Simulation summary

DFT-PBE predicts that an aluminum substitutional on silicon (AlSi) in GeSi2O6 in C2, no. 5 (x_Al = 12.5%) has a lattice parameter a of 8.859 Å, a unit-cell parameter b of 5.057 Å, a c-axis length of 5.592 Å, a mean distance between the dopant and its 4 nearest neighbours of 1.753 Å and a volumetric strain based on volume per atom of 2.172 %. DFT-r2SCAN gives Cd substituting for In (next to 2 As and 2 Sb) in In4AsSb3 in Amm2 (12.5% Cd) a lattice parameter a of 4.550 Å, a unit-cell parameter b of 9.078 Å, a c-axis length of 12.88 Å, a mean distance between the dopant and its 4 nearest neighbours of 2.752 Å and a volumetric strain based on volume per atom of -0.820 %. PBE+D3(BJ) predicts that I substituting for Se (site 2 of 3) in Hf2ZrSe6 in P-3m1 (1 in 24) has a lattice parameter a of 3.730 Å, a c-axis length of 18.39 Å, a mean distance between the dopant and its 3 nearest neighbours of 2.949 Å and a volumetric strain based on volume per atom of 1.121 %. DFT-PBE predicts that a gallium substitutional on silicon (GaSi) in Si4C3Ge in I-42m, no. 121 (1 in every 16 substituted) has a lattice parameter a of 4.687 Å, a c-axis length of 9.366 Å, a mean distance between the dopant and its 3 nearest neighbours of 2.082 Å and a volumetric strain based on volume per atom of 0.802 %. rev-vdW-DF2 predicts that Ge2Sc2Se5 in P-3m1, no. 164 has a lattice parameter a of 3.913 Å, a c-axis length of 15.93 Å, a ρ of 4.951 g/cm³, a ⟨dNN⟩ of 2.718 Å and a mean spacing of neighbouring layers of 15.93 Å. DFT (LDA) predicts that hexagonal close-packed Ru has a lattice parameter a of 2.676 Å, a c-axis length of 4.220 Å, a ρ of 12.82 g/cm³, a ⟨dNN⟩ of 2.615 Å and a minimum nearest-neighbour distance of 2.615 Å. Experimentally, it has a = 2.71, c = 4.28 Å (hexagonal) and a density of 12.1 g/cm³ (hcp, 298 K). DFT-PBE gives VF2 in P42/mnm, no. 136 a lattice parameter a of 4.829 Å and a c-axis length of 3.286 Å. In experiments on it, a = 4.803, c = 3.235 Å (diffraction). DFT-PBE gives a hafnium substitutional on tantalum (HfTa) (site 1 of 2) in Ta3Nb2C5 in R-3m, no. 166 (x_Hf = 16.7%) a lattice parameter a of 3.179 Å, a c-axis length of 38.94 Å, a mean distance between the dopant and its 6 nearest neighbours of 2.293 Å and a volumetric strain based on volume per atom of 1.073 %.